Simulation summary

PBE run on LiBe3CrS5 [P3m1] finished: computed minimum direct band gap = 1.47 eV
HSE06 run on AcSn2Br7 [Pmn2_1] finished: computed minimum direct band gap = 3.30 eV
r²SCAN0 run on Si2O3(CO3) [C2] finished: computed minimum direct band gap = 8.34 eV, D_calc = 1.98 g/cm3, formation energy ΔEcp relative to the most competing phases = 88 meV/atom
r²SCAN+U+rVV10 run on BaMnCl4 [Cmc21] finished: computed minimum direct band gap = 4.69 eV
HSE06 run on potassium scandium double tungstate (KScW2O8) [P-3m1] finished: computed minimum direct band gap = 5.88 eV, D_calc = 4.47 g/cm3, formation energy ΔEcp relative to the most competing phases = -13 meV/atom
HSE06 run on Ba2Ag4PbS5 [R-3m] finished: computed minimum direct band gap = 1.39 eV, D_calc = 5.98 g/cm3, formation energy ΔEcp relative to the most competing phases = 42 meV/atom
HSE06 run on CsLiWO4 [I-4] finished: computed minimum direct band gap = 6.30 eV
HSE06 run on La2LuAlO6 [C2/m] finished: computed minimum direct band gap = 5.57 eV, D_calc = 7.51 g/cm3
HSE06 run on caesium auride (CsAu) [P2_13] finished: computed minimum direct band gap = 2.62 eV
HSE06 run on CdBrF [Imma] finished: computed minimum direct band gap = 3.78 eV
HSE06 run on InAlP2 [I-42d] finished: computed minimum direct band gap = 2.34 eV [measured: Al0.5In0.5P (alloy, F-43m): smallest direct gap = 2.69 eV (film, 5 K)]
PBE run on Cs3Pr2Te5 [Pmm2] (remark: 4f levels left out) finished: computed minimum direct band gap = 0.51 eV
r²SCAN+U run on Rb2FeCl4 [I4/mmm] finished: computed minimum direct band gap = 3.45 eV
HSE06 run on CsAlTiO4 [F-43m] finished: computed minimum direct band gap = 6.08 eV
HSE06 run on alpha-Zr2N2S finished: computed minimum direct band gap = 2.60 eV
HSE06 run on cotunnite-type zirconium(IV) oxide [Pnma] finished: computed minimum direct band gap = 4.44 eV [measured: ZrO2 (monoclinic, P21/c): smallest direct gap = 5.3 eV (electron energy loss spectroscopy)]
PBE run on Cs2Al2S3I2 [P-43m] finished: computed minimum direct band gap = 3.16 eV
HSE06 run on BiCdO2Cl [P21/m] finished: computed minimum direct band gap = 4.29 eV
HSE06 run on TlSbSe2 [Amm2] finished: computed minimum direct band gap = 0.59 eV [measured: TlSbSe2 (monoclinic, P21): band gap = 0.82 eV (single crystal)]
HSE06 run on VO2F [P21/c] finished: computed minimum direct band gap = 3.07 eV
HSE06 run on Ba2HgPdO4 [P4/mmm] finished: computed minimum direct band gap = 1.93 eV
HSEsol run on Hg2WSe2 [R3m] finished: computed minimum direct band gap = 0.92 eV, D_calc = 10.95 g/cm3, formation energy ΔEcp relative to the most competing phases = 40 meV/atom
HSE06 run on ThNiPb [F-43m] finished: computed minimum direct band gap = 0.64 eV
HSE06 run on NaAgBi2Te4 [Imma] finished: computed minimum direct band gap = 1.22 eV
HSE06 run on Na2TlInTe4 [I-4] finished: computed minimum direct band gap = 1.64 eV, D_calc = 4.60 g/cm3, formation energy ΔEcp relative to the most competing phases = 24 meV/atom
HSE06 run on Ca2PI [R-3m] finished: computed minimum direct band gap = 2.73 eV
HSEsol run on rock-salt KBr [Fm-3m] finished: computed minimum direct band gap = 5.52 eV, D_calc = 2.81 g/cm3, formation energy ΔEcp relative to the most competing phases = -294 meV/atom [measured: band gap = 7.4 eV, density = 2.75 g/cm³ (cubic, specific gravity)]
HSE06 run on OsSb2Te [C2] finished: computed minimum direct band gap = 0.37 eV
HSE06 run on KFe2S3 [Cmcm] finished: computed minimum direct band gap = 2.49 eV
HSE06 run on Na2SiO3 [Cmc21], no spin finished: computed minimum direct band gap = 5.99 eV, D_calc = 2.62 g/cm3 [measured: Na2SiO3 (orthorhombic, Cmc21): density = 2.61 g/cm³ (293 K)]
HSE06 run on PtSnS [Pca2_1] finished: computed minimum direct band gap = 1.12 eV
HSE06 run on LuAgAu2O4 [P-1] finished: computed minimum direct band gap = 2.38 eV